Calculated properties

compound; symmetry; observed; method; cell volume per atom [Å³/atom]
RaSbO2Cl; Cmcm; -; DFT-r2SCAN; 22
CsCeAgS3; Cmcm; -; r2SCAN+rVV10; 27
Cs2Pb2Si2O7; P-3m1; -; DFT-r2SCAN; 19
Mg7Ga2Al2; C2/m; -; DFT-r2SCAN; 20
Ti5SiSb3; P63/mcm; -; DFT-r2SCAN; 18
Ce3PbSn6; Cmmm; -; DFT-r2SCAN; 28
ScS; P63/mmc; ScS (Fm-3m): volume 17.23 Å³/atom (diffraction); DFT-r2SCAN; 18
NaTlFe2Cl8; C2/m; -; r2SCAN+U+rVV10; 28
TaWCr4; F-43m; -; DFT-r2SCAN; 13
La2Ge9; Pmmn; -; DFT-r2SCAN; 22
Sc5Al4; P63/mcm; -; DFT-r2SCAN; 20
Y2MgCu2; Cmmm; Y2MgCu2 (P4/mbm): volume 21.76 Å³/atom (diffraction); DFT-r2SCAN; 22